The (10-11) surface plane of rhombohedral NaMnCl3 [R-3] (10.8 Å slab) was studied in r²SCAN+rVV10, where its calculated E_gap equals 3.14 eV.
Within LDA, the (10-11) surface plane of rhombohedral Zr2C [R-3m] (11.3 Å slab) is found to have a calculated E_gap of 0.00 eV.
The (100) surface plane of triclinic CuTa2O6 [P-1] (14.6 Å slab) was studied in HSEsol (remark: not the ground state), where its calculated E_gap equals 3.21 eV. Experiment gives bulk CuTa2O6 (phase not stated) a band gap of 2.4 eV.
Within r²SCAN+D3(BJ), a two-dimensional (2D) nanosheet of monoclinic GaSe [C2/m] (1-layer) is found to have a calculated E_gap of 2.37 eV. As measured, GaSe (trilayer, P-6m2) has a band gap of 2.3 eV (few layers, film, 3 layers, scanning tunnelling spectroscopy).
The (11-20) surface of K3LaBr6 [R-3] (8.2 Å film) was studied in rev-vdW-DF2, where its calculated E_gap equals 4.01 eV.
Within LDA, the (100) surface plane of tetragonal Cu3SbTe4 [I-42m] (15.1 Å slab) is found to have a calculated E_gap of 0.00 eV.
HoRu2Ge2 [I4/mmm] was studied in HSE06, where its calculated E_gap equals 0.00 eV.
Within DD-r²SCANH, orthorhombic Sr2MgBiP [Cmc21] is found to have a calculated E_gap of 1.22 eV.
Within HSE06+D3, monoclinic In3GaTe10 [Cm] is found to have a calculated E_gap of 1.31 eV.
Within HSE03, Ti3V3Pt2 [R32] is found to have a calculated E_gap of 0.00 eV.
The (11-20) surface plane of hexagonal BaPt [P63/mmc] (10.0 Å slab) was studied in HSE06, where its calculated E_gap equals 0.00 eV.
Within LDA, orthorhombic TeO2 [Ima2] is found to have a calculated E_gap of 2.83 eV. Experimentally, TeO2 (amorphous) has an optical gap of 3.37 eV.
Within r²SCAN+SOC, the (110) surface plane of cubic MgAu2Sn [Fm-3m] (9.5 Å slab) is found to have a calculated E_gap of 0.00 eV.
A two-dimensional (2D) nanosheet of tetragonal Cu2MoSe4 [I-42m] (N = 2 layers) was studied in optB86b-vdW, where its calculated E_gap equals 0.94 eV.
The (001) surface plane of tetragonal LaPd4Sn2 [P42/mnm] (8.5 Å slab) was studied in HSE06, where its calculated E_gap equals 0.00 eV.
The (11-20) surface of BeZn4S3Te2 [R3m] (7.9 Å film) was studied in HSE12s, where its calculated E_gap equals 2.85 eV.
Within PBEsol, tetragonal SrIrSi [P4/nmm] is found to have a calculated E_gap of 0.00 eV.
Within vdW-DF-C09, the (100) surface plane of tetragonal La4SnSe3 [I4/mmm] (15.4 Å slab) is found to have a calculated E_gap of 0.00 eV.
The (11-20) surface plane of rhombohedral Ru2PtNiAl4 [R-3m] (6.3 Å slab) was studied in r²SCAN, where its calculated E_gap equals 0.00 eV.
Within HISS, monoclinic Ca2Pd6Ga [C2/m] is found to have a calculated E_gap of 0.00 eV.
Within r²SCAN+D3(BJ), orthorhombic Mg8Au3Sn2 [Cmmm] is found to have a calculated E_gap of 0.00 eV.
Within r²SCAN+rVV10, the (100) surface plane of tetragonal Ca4Mg [I4/m] (9.6 Å slab) is found to have a calculated E_gap of 0.00 eV.
The (11-20) surface plane of trigonal In3GaPAs3 [P3m1] (6.3 Å slab) was studied in HISS, where its calculated E_gap equals 1.83 eV.
Within HSE06, cubic ThSe [Pm-3m] is found to have a calculated E_gap of 0.00 eV. Experiment gives ThSe (Fm-3m) a band gap of 0 eV (a metal, no gap).
Within r²SCAN, monoclinic Pt2NiCu4 [C2/m] is found to have a calculated E_gap of 0.00 eV.
Within HISS+SOC, the (11-20) surface plane of rhombohedral BaPtGa2 [R-3m] (4.3 Å slab) is found to have a calculated E_gap of 0.00 eV.
Within PBEsol, the (010) surface plane of monoclinic RbSb [P21/c] (7.2 Å slab) is found to have a calculated E_gap of 0.26 eV. In the lab, bulk RbSb (P212121) shows a band gap of 0.88 eV.
The (11-20) surface plane of trigonal BaZnOS [P3m1] (6.0 Å slab) was studied in HSE12, where its calculated E_gap equals 3.79 eV. In the lab, bulk BaZnOS (Cmcm) shows a band gap of 3.9 eV (powder, diffuse reflectance).
Within HSE06, tetragonal AgCd2GaSe4 [I-42m] is found to have a calculated E_gap of 1.40 eV. As measured, AgCd2GaSe4 (phase not stated) has a band gap of 1.7 eV (293 K, approximate value).
The (110) surface of FePt2Au [P4/mmm] (5.9 Å film) was studied in PBEsol, where its calculated E_gap equals 0.00 eV.
Within r²SCAN, the (100) surface plane of tetragonal LaPd2Sb2 [P4/nmm] (7.0 Å slab) is found to have a calculated E_gap of 0.00 eV. In experiments on bulk LaPd2Sb2 (CaBe2Ge2 type, P4/nmm), the band gap is 0 eV (a metal, no gap).
Within HSE06, a (010) film of Ga3Al2NP4 (about 8 Å thick (on the ordered crystal's own axes), with As for the outermost P) is found to have a calculated E_gap of 2.17 eV.